First-principles data

hexagonal Fe₆BGe₂ (P6̄2m, No. 189) by HSE06 hybrid DFT -> density of states within about 0.4 eV of the Fermi level 0.306 states/eV per atom, spin polarisation near the Fermi level -33.92 %, largest spin moment on one atom 2.743 μB
stannite CZGeSe (I4̄2m, No. 121), Ta_Cu, substitution level 1/8 by GGA-PBEsol -> substitution energy 1.69 eV
La5Zn2Sn (I4/mcm), Cu substituting for Zn, 1 in 8 by r2SCAN+D3(BJ) -> substitution energy 0.45 eV
triclinic In₂Ga₅P₃Sb₄ (P1, No. 1), Zn_Ga (site 3 of 5), substitution level 1/15 by PET-OMat-S (machine-learned potential) -> substitution energy 0.32 eV
TlI3 (Pnma), (001) surface, 9.6 Å film by HSE06 hybrid DFT -> electron affinity 4.05 eV
cubic Ba₂PtInO₆ (Fm3̄m, No. 225), Bᵢ×, 30 atoms per supercell by r2SCAN-L -> density of states within about 0.4 eV of the Fermi level 0.073 states/eV per atom
monoclinic YBiO₃ (C2/c, No. 15), Ge_Bi, substitution level 1/8 by optPBE-vdW (remark: doubtful) -> calculated widest gap near the Fermi level 1.463 eV; vs expt.: YBiO3 (defective fluorite-type cubic, Fm-3m): smallest direct gap = 3.6 eV (film, spectroscopic ellipsometry and optical transmission)
monoclinic Ti₂V₂C₃ (C2/m, No. 12) by MACE-MPA-0 (machine-learned potential) -> volume 10.9 Å³/atom
La2Rh4Ge3Si (P-4m2), neutral Ge-on-Rh antisite (site 1 of 3), 40-atom cell by GGA-PBEsol -> density of states within about 0.4 eV of the Fermi level 0.622 states/eV per atom
monoclinic ordered Rb₀.₄Na₀.₆Br (C2/m, No. 12), (010)-oriented surface, film 6.7 angstroms in thickness by HSE06 hybrid DFT -> calculated smallest direct gap 4.374 eV
Ca2Pd3Si (R-3m) by HISS -> density of states within about 0.4 eV of the Fermi level 0.205 states/eV per atom
tetragonal ordered Ta₂Ge₀.₅Si₀.₅ (P4/mcc, No. 124) by GGA-PBEsol -> volume 16.2 Å³/atom
tetragonal Ca₃Mg₂Ag (P4/mmm, No. 123), V_Ca× (13-fold site), 24 atoms per supercell by OFR2 -> density of states within about 0.4 eV of the Fermi level 0.749 states/eV per atom
InAlB4N6 (P3m1), Pb substituting for Al, 1 in 4 by r2SCAN+rVV10 -> substitution energy 9.67 eV
monoclinic Mg₂PbSnTe₄ (P2/m, No. 10) by GGA-PBEsol -> calculated band gap 0.00 eV
hcp elemental iron, Ta_Fe, substitution level 1/36 by GGA-PBEsol (remark: doubtful: it relaxed to a cell whose proportions differ from the given one's by over 8%) -> substitution energy 0.61 eV
hexagonal ZrRuAl (P6̄2m, No. 189), (101̄0)-oriented surface, film 14.7 angstroms in thickness by HSE12s -> work function 3.86 eV
MnFeBr4 (R-3m) by r2SCAN meta-GGA -> largest spin moment on one atom 4.598 μB
monoclinic Ga₂AlBAs₄ (Cm, No. 8), (010)-oriented surface, film 5.7 angstroms in thickness by HISS -> calculated band gap 0.80 eV
AgIn3P2Te2 (P-4m2) by HSE06 hybrid DFT -> calculated widest gap near the Fermi level 0.703 eV, calculated gap between filled and empty levels 0.703 eV
orthorhombic SnO (tin(II) oxide) (Pca2₁, No. 29), 2D form, 2 layers thick by rev-vdW-DF2 -> electron affinity 3.12 eV; vs expt.: SnO (P4/nmm): electron affinity = 3.8 eV (printed film about 4 nm thick, UPS)
Mg3Y3Rh2Zn (P31m), neutral Mg vacancy, 27-atom cell by HSE06 hybrid DFT -> density of states within about 0.4 eV of the Fermi level 0.573 states/eV per atom
vacancy-ordered double perovskite rubidium hexachlorostannate (Fm-3m), K at the Rb position, substitution level 1/8 by GGA-PBEsol -> substitution energy 0.17 eV
orthorhombic Ca₂VO₃ (Immm, No. 71), Vac_V×, 36 atoms per supercell by r2SCAN+D3(BJ) -> net spin moment of the cell 1 μB, largest spin moment on one atom 2.344 μB